Cs$_{2}$TlInI$_{4}$ [P2/m] by PBEsol (remark: without LO-TO splitting) → highest zone-center phonon 70 cm-1
CoTe [P6$_{3}$/mmc], at the lattice parameters of CrTe by r2SCAN → lowest optical phonon at the zone centre (negative if imaginary) -85.64 cm⁻¹
SbNS2F6 [C2/m], at 2 GPa by HSE06+D3(BJ) → computed band gap 3.38 eV
CaZn$_{2}$GaAl [Imm2], at the lattice parameters of LaZn$_{2}$GaAl by WC → computed band gap 0.00 eV
RuPSe [P21/c] by r2SCAN → elastic Debye temperature 517.2 K
ZrGeO$_{4}$ [Cmmm], -0.75% (001) biaxial strain by r²SCANh → computed smallest direct gap 2.929 eV
GaB3Sb2As2 [Cm], -2% uniaxial strain along [010] by HSE06 (remark: doubtful: the gap is so narrow that the bands may be crossed or inverted) → computed smallest direct gap 0.509 eV
ZrRhPt [P6$_{3}$/mmc], at the lattice parameters of TiRhPt by PBEsol → resistivity from phonons at 300 K (in the basal plane) 29.09 μΩ cm, resistivity from phonons at 300 K (along c) 22.47 μΩ cm, electron-phonon coupling constant λ 0.385, electrons' mean free path at 300 K 6.917 nm
Ba3Fe2PbS9 [P-3m1] by r²SCAN-L → magnetic moment 0.43 μB/atom
Bi$_{2}$O$_{2}$S [Pnnm], +0.5% strain applied along the [001] axis by HSE06 → computed band gap 1.60 eV
Sc$_{2}$SbTe [P$\bar{6}$m2] by PBEsol → density of states within about 0.2 eV of the Fermi level 0.502 states/eV per atom, mean Fermi velocity 4.267 10⁵ m/s, shear modulus (Hill average) 41.37 GPa, Young's modulus (Hill average) 103.8 GPa, elastic constant C11 105.1 GPa, elastic constant C12 43.62 GPa
Zn$_{2}$As$_{2}$O$_{7}$ [C2/c] by r2SCAN → mean distance from Zn to its 5 nearest neighbours 2.030 Å
L12 Co$_{3}$Pt by r²SCAN+rVV10 → density of states within about 0.2 eV of the Fermi level 0.691 states/eV per atom, mean Fermi velocity 4.144 10⁵ m/s, spin polarisation near the Fermi level -73.43 %, largest spin moment on one atom 2.071 μB
CaRuIrAs$_{2}$ [I$\bar{4}$m2] by PBEsol → elastic constant C33 45.31 GPa, elastic constant C44 21.06 GPa, Drude plasma energy (mean over directions) 3.947 eV, Drude plasma energy (in the basal plane) 3.421 eV, Drude plasma energy (along c) 4.828 eV, resistivity times mean free path, ρλ (mean over directions) 16.85 10⁻¹⁶ Ω m²
ScZrIn [I4mm] by MACE-MPA-0 (machine-learned potential) (remark: doubtful: it relaxed to a cell whose proportions differ from the given one's by over 8%) → formation energy -0.28 eV/atom
MgZn4Te5 [I-4m2] by RS-DDH+SOC → computed smallest direct gap 2.036 eV
KNaZr$_{2}$O$_{6}$ [Cm] by r2SCAN → mean electronic relative permittivity 3.547, long-wavelength refractive index (mean over directions) 1.883
Sr2Mg2HfScPt4 [C222] by PBEsol → longitudinal speed of sound in a polycrystal 3.679 km/s, transverse speed of sound in a polycrystal 1.762 km/s, elastic Debye temperature 210.7 K
Al$_{4}$ZnGa [P4/mmm], at the lattice parameters of Mg$_{4}$ZnGa by HSE12+SOC → density of states within about 0.2 eV of the Fermi level 0.402 states/eV per atom
InNbO$_{4}$ [P2/c], at p = 4 GPa by r2SCAN (remark: without LO-TO splitting) → highest zone-center phonon 826 cm-1 [lab value: InNbO4 (P2/c) at ambient pressure: highest zone-centre phonon 817 cm⁻¹ (powder, Raman spectroscopy)]
BiSbS$_{2}$Br$_{2}$ [P$\bar{1}$] by HSE06+D3(BJ) → bulk modulus 26 GPa
SrCu$_{2}$ [Fd$\bar{3}$m] by HSE06 (remark: doubtful: it includes the strain energy of another functional's geometry) → formation energy 0.10 eV/atom
Zr$_{2}$FeGe [P2$_{1}$/m] by SevenNet-0 (machine-learned potential) → bulk modulus 128 GPa
Be$_{2}$Cd$_{2}$HgTe$_{5}$ [R3m] by PBEsol → elastic Debye temperature 186.5 K